Simulation summary

We ran DFT-PBEsol on In4AlP3As2 [Imm2] and found that its computed smallest direct gap is 0.401 eV.
In experiments on Pb4Ga4GeS12 (P-421c), the band gap is 2.28 eV (optical absorption edge). When Pb4Ga4GeS12 [P-42_1c] is calculated with evGW0@PBEsol, the computed smallest direct gap is 3.206 eV.
We ran rev-vdW-DF2 on SeO3 [Ama2] and found that its computed smallest direct gap is 1.916 eV.
We ran DFT-HSE06 on ordered BeZnS0.5Te1.5 [Pmm2] (at 0.5 GPa) and found that its computed smallest direct gap is 2.366 eV and its median energy of the optical transitions is 6.181 eV.